First-principles data

When Ba2Ru2RhAuB4 (space group C222, no. 21) is calculated with PET-OMat-S (machine-learned potential), the lowest optical phonon at the zone centre (negative if imaginary) is 62.35 cm⁻¹.
When the potassium lithium cadmium sulfide KLiCdS2 (space group P2/c, no. 13) is calculated with DSH+SOC, the computed band gap is 3.99 eV.
When NbTaW2Si2 (space group Fmm2) is calculated with DFT-PBEsol, the computed band gap is 0.00 eV.
When Ta4Mo (space group C2/m) is calculated with EAM (force field), the bulk modulus is 207 GPa.
We ran PET-OMAD-S (machine-learned potential) on the magnesium mercury zinc sulfide MgHgZnS3 (space group Cm, no. 8) and found that its bulk modulus is 63 GPa.
When the cesium gold fluoride Cs2AuF (space group Cmcm, no. 63) is calculated with DFT-PBEsol (remark: without LO-TO splitting), the top optical phonon is 203 cm-1.
We ran DFT-PBEsol on Ni2CuPb intermetallic (space group I4/mmm, no. 139) and found that its density of states within about 0.2 eV of the Fermi level is 0.604 states/eV per atom, its mean Fermi velocity is 4.890 10⁵ m/s, its shear modulus (Hill average) is 38.84 GPa, its Young's modulus (Hill average) is 107.5 GPa, its elastic constant C11 is 198.2 GPa and its elastic constant C12 is 118.0 GPa.
We ran BEEF-vdW on the cobalt silver telluride CoAgTe4 (space group P2/m, no. 10) and found that its elastic Debye temperature is 169.0 K.
We ran r2SCAN+D3(BJ) on 2H-WSe2 ([11-20] axis strained uniaxially by -3%) and found that its energy relative to the unstrained cell is 12.33 meV/atom and its uniaxial stress, positive in tension is -6.584 GPa.
We ran DFT-r2SCAN on the calcium manganese phosphide CaMn2P2 (space group P-3m1, no. 164) ([0001] axis strained uniaxially by -0.75%) and found that its density of states within about 0.2 eV of the Fermi level is 0.616 states/eV per atom, its spin polarisation near the Fermi level is -17.66 %, its largest spin moment on one atom is 2.962 μB, its energy relative to the unstrained cell is 0.408 meV/atom and its uniaxial stress, positive in tension is -0.894 GPa. As measured, CaMn2P2 (P-3m1) has an ordered moment of 4.2 μB (for Mn, give or take 0.5, at a low temperature, by neutron diffraction, on a single crystal).
We ran DFT-PBEsol on PbTa2O6 (space group P4/mmm) and found that its mean electronic relative permittivity is 6.068, its long-wavelength refractive index (mean over directions) is 2.463 and its birefringence (extraordinary less ordinary index) is -0.072.
When the barium copper zinc oxide Ba2CuZnO4 (space group P4/mmm, no. 123) is calculated with PBEsol+DMFT (remark: doubtful: the run may have ended in a false, metastable or unconverged electronic or spin state), the largest lasting moment of a d shell in the paramagnet is 0.600 μB and the largest instantaneous moment of a d shell is 0.879 μB.